LiZrRhSn in F-43m by MS2 -> volume 16.5 Å³/atom
Cd2Pb2SSe2Te in Amm2 by PBEsol -> volume 33.3 Å³/atom
3R-MoSe2 in R3m by GFN1-xTB (tight binding) (remark: doubtful: it relaxed to a cell whose proportions differ from the given one's by over 8%) -> volume 20.2 Å³/atom
BaScLiSSe2 in Cmcm by PET-MAD-S 1.6 (machine-learned potential) -> volume 23.6 Å³/atom
Fe2AlSi in Fm-3m by HSE12s -> volume 10.4 Å³/atom
LaZnSi in P63/mmc by TM -> volume 21.9 Å³/atom
AcAg2BS4 in I222 by SevenNet-0 (machine-learned potential) -> volume 20.2 Å³/atom
RbCuSe in P63/mmc by HSE12 -> volume 26.3 Å³/atom
TaPd2Al in P4/mmm, -1% biaxial strain in the (001) plane by PET-OMat-S (machine-learned potential) -> volume 15.2 Å³/atom
brownmillerite-type Sr2In2O5, -1.2% biaxial strain in the (100) plane by MACE-MPA-0 (machine-learned potential) -> volume 16.0 Å³/atom; vs expt.: unstrained Sr2In2O5 (Ima2): volume = 15.46 Å³/atom (diffraction)
Ba2CrO4 in I4/mmm by SevenNet-l3i5 (machine-learned potential) -> volume 15.7 Å³/atom; vs expt.: Ba2CrO4 (Pna21): volume = 16.76 Å³/atom (diffraction)
CaMg5As4 in P-3m1, -3% biaxial strain in the (10-10) plane by LDA -> volume 20.5 Å³/atom
InNbO4 in Cmcm by PBEsol -> volume 14.8 Å³/atom; vs expt.: InNbO4 (P2/c): volume = 11.96 Å³/atom (diffraction)
GdFe2Si2 in I4/mmm by r2SCAN (remark: doubtful) -> volume 15.1 Å³/atom
PtPdAgIn in Pmmm by PBEsol -> volume 16.2 Å³/atom
RbMg4Sb3 in P4/mmm, at 2 GPa by BLYP -> volume 30.9 Å³/atom
CdSn4Se5 in I4/m by PBEsol -> volume 25.6 Å³/atom
SiSn in R3m by MS1 -> volume 27.4 Å³/atom
LaCr2Si2C in P4/mmm, -0.5% uniaxial strain along [001] by rMS-RPBEl -> volume 14.4 Å³/atom
SrAlSi2 in P-3m1 by PBEsol -> volume 22.3 Å³/atom
HfAuCu4 in F-43m, -1% biaxial strain in the (001) plane by r2SCAN+SOC -> volume 13.4 Å³/atom
orthorhombic tridymite (SiO2) in C2221, +1% biaxial strain in the (001) plane by r2SCAN+rVV10 -> volume 14.6 Å³/atom; vs expt.: unstrained SiO2 (C2221): volume = 15.08 Å³/atom (diffraction)
ZrTiNbN3 in I4mm by PBEsol (remark: doubtful: it relaxed to a cell whose proportions differ from the given one's by over 8%) -> volume 10.6 Å³/atom
CNH6F in R3m, +1.5% biaxial strain in the (0001) plane by HSE06+D3 -> volume 8.3 Å³/atom